DFT results

According to GGA-PBE, ZrTa<sub>4</sub>C<sub>5</sub> [C2/m] (biaxial ε<sub>∥</sub> = +1.2%, (001) plane) has a calculated band gap E<sub>g</sub> of 0.0 eV. According to GGA-PBEsol, SnZn<sub>3</sub>O<sub>4</sub> [C2/m] has a harmonic mean of the directional hole effective masses of 1.103 m_e. At the WC level, a 2D form of thallium(I) iodide shows a harmonic mean of the directional hole effective masses of 0.336 m_e. According to r²SCAN, TiWSi<sub>4</sub> [Amm2] (+2% [100] uniaxial strain) has a N(E) within ~0.2 eV of E<sub>F</sub> of 0.462 states/eV per atom. When CsCaBr3 (Pm-3m) is measured, a = 5.69 Å. When CsCaBr3 (Pm-3m) is measured, the density is 3.72 g/cm³ (Eu2+-doped). At the r²SCAN level, cubic caesium calcium bromide shows a unit-cell edge length a of 5.712 angstrom, a theoretical density of 3.676 g/cm3, an average nearest-neighbor distance ⟨d<sub>NN</sub>⟩ of 3.093 angstrom, a shortest bond length from Br to its first coordination sphere of 2.856 angstrom and a longest center-to-vertex distance in the Br coordination polyhedron of 2.856 angstrom. According to GGA-PBEsol, kappa-Fe<sub>3</sub>AlC (+0.75% [001] uniaxial strain) has a N(E) within ~0.2 eV of E<sub>F</sub> of 0.996 states/eV per atom, a spin polarisation of the electronic states near the Fermi level of -52.16 %, a maximum atom-resolved spin moment of 1.051 Bohr magnetons, an energy relative to the unstrained structure of 0.695 meV atom⁻¹ and an axial stress under uniaxial loading (tensile positive) of 3.244 GPa. At the GGA-PBEsol level, gamma-triphosphorus pentanitride (ε<sub>biax</sub> = +2.4% in the (001) plane, all other strains zero) shows an average nearest-neighbor distance ⟨d<sub>NN</sub>⟩ of 1.672 angstrom, a shortest bond length from N to its first coordination sphere of 1.591 angstrom and a longest center-to-vertex distance in the N coordination polyhedron of 1.775 angstrom. At the GGA-PBE level, gamma-Cu3Sn [Fm-3m] (at 3 GPa) (remark: doubtful) shows a N(E) within ~0.2 eV of E<sub>F</sub> of 0.210 states/eV per atom. According to PET-OMAD-S+D3(BJ) (machine-learned potential), Hf<sub>3</sub>ZrO<sub>8</sub> [Amm2] (biaxial ε<sub>∥</sub> = +0.8%, (100) plane) has an energy relative to the unstrained structure of 1.363 meV atom⁻¹ and an average in-plane stress (tensile positive) of 2.445 GPa. According to PET-MAD-S 1.6 (machine-learned potential), a 2D form of indium monotelluride has an average in-plane Young's modulus of the sheet of 41.69 N/m. According to rev-vdW-DF2, SrSnS<sub>3</sub> [R3m] (6 GPa) has a volumetric strain of -8.698 %. According to TPSS, Sn3SiC2 [P3m1] (remark: doubtful: it includes the strain energy of another functional's geometry) has a formation energy of 0.4 eV atom⁻¹. According to r²SCAN, BeSeO4 [I-4] (on the lattice of BeSO4) has a lowest optical-branch frequency at the BZ center (negative for an imaginary mode) of 205.8 cm-1. According to PBE0@PBE, TlBiSeTe [R3m] has a calculated band gap E<sub>g</sub> of 0.9 eV. At the GGA-PBEsol level, Ti<sub>2</sub>WCoSi<sub>4</sub> [Pm] shows a theoretical density of 6.900 g/cm3, an average nearest-neighbor distance ⟨d<sub>NN</sub>⟩ of 2.388 angstrom, a unit-cell edge length a of 4.774 angstrom, a unit-cell edge length b of 3.792 angstrom, a c lattice constant of 6.114 angstrom and a β (conventional cell) of 101.4 degrees. According to GGA-PBE, Fe5Co3Pt2 [P4/mmm] has a net spin moment of 1.9 μB per atom. At the PET-OMat-S (machine-learned potential) level, Mn2FePtZn4 [Pmmm] (+1% uniaxial strain along [100]) shows an energy relative to the unstrained structure of 0.612 meV atom⁻¹ and an axial stress under uniaxial loading (tensile positive) of 1.386 GPa. According to PBE+D3(BJ), TaW<sub>2</sub>MoSe<sub>8</sub> [Pmm2] has a N(E) within ~0.4 eV of E<sub>F</sub> of 0.257 states/eV per atom. At the GGA-PBEsol level, Ca4SeTe3 [P-4m2] shows a calculated minimum direct band gap of 2.337 eV. At the GGA-PBE level, SiSI2 [C2/m] (+3% uniaxial strain along [010], other dimensions held) shows a N(E) within ~0.2 eV of E<sub>F</sub> of 0.502 states/eV per atom. According to GGA-PBEsol, GeSi<sub>2</sub>N<sub>4</sub> [Pm] (biaxial ε<sub>∥</sub> = +0.5%, (100) plane) has a harmonic mean of the directional hole effective masses of 1.160 m_e, an energy relative to the unstrained structure of 0.551 meV atom⁻¹ and an average in-plane stress (tensile positive) of 2.023 GPa. At the PET-OMAD-S (machine-learned potential) level, potassium strontium vanadate [Pnma] (biaxial ε<sub>∥</sub> = +1.5%, (100) plane) shows an energy relative to the unstrained structure of 2.303 meV atom⁻¹ and an average in-plane stress (tensile positive) of 1.549 GPa. At the rev-vdW-DF2 level, SbBP<sub>2</sub> [P3m1] (4.5 GPa) shows a mean atomic volume of 18 Å³/atom. According to DFT-LDA, Sr<sub>2</sub>NbTiO<sub>6</sub> [P4/mmm] has a mean atomic volume of 12 Å³/atom.